Calculated properties

Crystal & Symmetry & Functional & Formation energy [eV/atom] & expt. \\
\hline
monoclinic NpAcBa$_{2}$N$_{4}$ & No. 10 & r2SCAN & -1.1 & - \\
monoclinic Pd$_{2}$BiF$_{8}$ & No. 12 & r2SCAN+rVV10 & -1.8 & - \\
tetragonal GaNi$_{14}$Si & No. 123 & r2SCAN & -0.1 & - \\
monoclinic Os$_{2}$Eu$_{3}$O$_{10}$ & No. 12 & r2SCAN & -2.2 & - \\
monoclinic NpLa$_{2}$TlO$_{8}$ & No. 10 & r2SCAN & -2.8 & - \\
CaIrO3-type CoNaF$_{3}$ & - & r2SCAN+U & -2.6 & - \\
tetragonal SnGaMg$_{2}$ & No. 123 & r2SCAN & -0.1 & - \\
tetragonal Ga$_{5}$Zn$_{3}$Sr$_{2}$ & No. 115 & r2SCAN & -0.4 & - \\
infinite-layer CuSrO$_{2}$ & - & r2SCAN & -1.9 & - \\
orthorhombic Sr$_{2}$Si & - & r2SCAN & -0.5 & formation enthalpy -119.1 kJ/mol (powder, 298 K, Knudsen effusion mass spectrometry and weight loss) \\
WMo2 & P-3m1 & r2SCAN & 0.0 & - \\
orthorhombic C$_{4}$H$_{7}$GaO$_{8}$ & No. 72 & r2SCAN+rVV10 & -1.0 & - \\